First-principles data

## Ta3FeB7 in Cmcm, 57Fe Mössbauer spectrum
r²SCAN results
Fe isomer shift relative to α-Fe: 0.30 mm/s
QS(Fe): -0.31 mm/s
V_zz(Fe): -1.83 ×10²¹ V/m²
EFG asymmetry parameter η at the Fe site: 0.32

## SrMg4Ag2 in No. 136
r²SCAN results
elastic stiffness C11: 56.3 GPa
elastic stiffness C12: 32.3 GPa
elastic stiffness C13: 38.7 GPa
elastic stiffness C33: 65.1 GPa
elastic stiffness C44: 32.8 GPa
elastic stiffness C66: 24.5 GPa

## BaAg2ZnAl in No. 44
r²SCAN results
absorption cross section per unit volume of a small sphere in water from 400 to 700 nm: 26 μm²/μm³
absorption cross section per unit volume of a small sphere in water from 700 to 1350 nm: 4.1 μm²/μm³

## BaLaPt2Sb2 in P-3m1
r2SCAN+rVV10 results
mean Bader atomic volume of barium: 27.4 Å³
mean Bader atomic volume of lanthanum: 21.6 Å³
mean Bader atomic volume of platinum: 28.4 Å³
mean Bader atomic volume of antimony: 29.1 Å³

## 1T-SnSe2 in No. 164
GW (G₀W₀@r2SCAN) results
calculated E_g^dir: 1.96 eV
quasiparticle renormalization factor Z at the VBM: 0.75
quasiparticle weight at the conduction band minimum: 0.78
calculated electronic band gap E_g with SOC included: 1.37 eV
calculated direct band gap with SOC: 1.94 eV
lab value: smallest direct gap = 1.62 eV (CdI2 type (C6), direct transition, optical absorption), band gap = 1.21 eV (300 K, piezoreflectance)

## S in No. 70
r2SCAN+rVV10 shifted to the HSE06 gap results
n (E ∥ a, λ = 589 nm): 2.43
b-axis refractive index at 589 nm: 1.98
real part of the refractive index for E ∥ c at 589 nm: 1.97
lab value: S (amorphous): refractive index = 2.02 (at 589 nm); S (orthorhombic, Fddd): refractive index = 2.04 (at 589 nm, anisotropic crystal)

## C2HCl5 in No. 14
r2SCAN+rVV10 results
formation enthalpy: -0.32 eV per atom

## NbVSnC in P-3m1
r²SCAN results
K_0: 156 GPa

## Sr2RhTaO6 in No. 87
r²SCAN results
density-of-states mass of conduction electrons: 2.0 m_0
effective density of states in the conduction band at 300 K: 7.3e+19 cm⁻³
energy separation to the next conduction band: 0.17 eV
m_h: 2.3 m_0
DOS effective mass m*_DOS (holes): 8.9 m_0
hole effective density of states (Nv) at 300 K: 6.7e+20 cm⁻³

## YbAu in No. 221
r²SCAN results
elastic stiffness C11: 104 GPa
elastic stiffness C12: 59.1 GPa
elastic stiffness C44: 34.5 GPa

## Ba2RhRuO6 in No. 12
r²SCAN results
mean Bader atomic volume of barium: 20.4 Å³
mean Bader atomic volume of rhodium: 11.3 Å³
mean Bader atomic volume of ruthenium: 9.9 Å³
mean Bader atomic volume of oxygen: 11.3 Å³

## Sc3ZrTi in Amm2
r²SCAN results
volume: 22.9 Å3/atom

## SrMgGa in C2/m
r²SCAN results
formation enthalpy: -0.35 eV per atom

## Ba2PtRhO6 in No. 12
HSE06 results
maximum absolute local magnetic moment on Rh (atomic-sphere integration): 0.87 μB
maximum absolute local magnetic moment on O (atomic-sphere integration): 0.13 μB

## Sn3Bi2 in Immm
r2SCAN+rVV10 results
per-atom electron population of the occupied Sn(5s) states: 1.7
E_F-referenced center of mass of the occupied Sn 5s partial DOS: -6.65 eV
per-atom electron population of the occupied Sn(5p) states: 2.3
E_F-referenced center of mass of the occupied Sn 5p partial DOS: -3.15 eV
per-atom electron population of the occupied Bi(6s) states: 1.8
E_F-referenced center of mass of the occupied Bi 6s partial DOS: -10.74 eV

## C12H14Br2N2Zn in No. 15
r2SCAN+rVV10 results
average electron effective mass: 3.50 m_0

## C4H10BaN8O6 in No. 2
r2SCAN+rVV10 results
V_zz(Ba): -7.75 ×10²¹ V/m²
EFG asymmetry parameter η at the Ba site: 0.33
unsigned quadrupole coupling constant (QCC) of Ba: 44.2 MHz
highest NQR transition frequency for Ba: 22.5 MHz

## La2Pd3Al2 in No. 63
r²SCAN results
distance between the nearest palladium and aluminum atoms: 2.60 Å
distance between the nearest lanthanum and palladium atoms: 2.97 Å

## DyGaO3 in Pnma
r²SCAN results
electron effective mass along the a axis: 0.40 m_0
electron effective mass m_e* along the c direction: 0.47 m_0
electron effective mass along b: 0.50 m_0

## Cu3Ag in No. 12
r²SCAN results
Cu 3d partial density of states at the Fermi level per eV per Cu atom: 0.093
Ag 4d partial density of states at the Fermi level per eV per Ag atom: 0.048

## ScZr5Cu6 in No. 71
r²SCAN results
formation enthalpy: -0.14 eV per atom

## half-Heusler YPdSb in F-43m
r2SCAN shifted to the HSE06 gap results
refractive index in the long-wavelength limit: 3.86
high-frequency dielectric constant: 14.9
refractive index n (λ = 589 nm): 4.39
E_onset (direct absorption, α = 1/μm): 1.32 eV
calculated E_onset − E_g: 0.88 eV
E_onset (direct absorption, α = 10/μm): 1.41 eV

## La4GeAsN in No. 63
r2SCAN+rVV10 results
V_zz(Ge): -4.62 ×10²¹ V/m²
EFG asymmetry parameter η at the Ge site: 0.29
unsigned quadrupole coupling constant (QCC) of Ge: 21.9 MHz
highest NQR transition frequency for Ge: 3.62 MHz
V_zz(As): -5.90 ×10²¹ V/m²
EFG asymmetry parameter η at the As site: 0.55

## CaRh2Al2 in No. 127
r²SCAN results
R(450 nm): 42 %
R(550 nm): 48 %
R(633 nm): 54 %
R(650 nm): 55 %